At the revTPSS level, a nanosheet of tin(II) oxide [Pmn2_1] (3-layer) shows an ionization energy of 5.1 eV. In experiments on SnO (P4/nmm), the ionisation energy is 4.65 eV (film, p-type, measured in air, photoelectron spectroscopy in air).
At the PBE+D3(BJ) level, a nanosheet of SnTiSSe3 [Pm] (2-layer) shows a cleavage energy E_cl of 0.4 J m⁻².
At the GGA-PBEsol level, the (010) ZnMgO2 surface [Pmc2_1] (5.6 Å thick) shows an ionization energy of 5.4 eV.
According to HSE06@PBE, the (0001) A-type lanthanum sesquioxide surface (6.0 Å thick) has an ionization energy of 6.7 eV.
According to HSE, Zn3CdO4 [P-43m] has a theoretical energy band gap of 1.9 eV. As measured, Zn3CdO4 (alloy, P63mc) has a band gap of 2.46 eV (film, near-band-edge luminescence).
According to GGA-PBEsol, a Mn atom occupying an In lattice site (MnIn) in In2CuS4 [I4_1/amd] (1 of 8 replaced) has a ΔE_sub of -0.4 eV.
According to PET-OMAD-S (machine-learned potential), the (010) In4P2AsSb surface [Cm] (10.9 Å thick) has a γ_surf of 0.5 J m⁻².
At the GGA-PBEsol level, Sc2ZnN2F2 [F-43m] shows a theoretical energy band gap of 0.4 eV.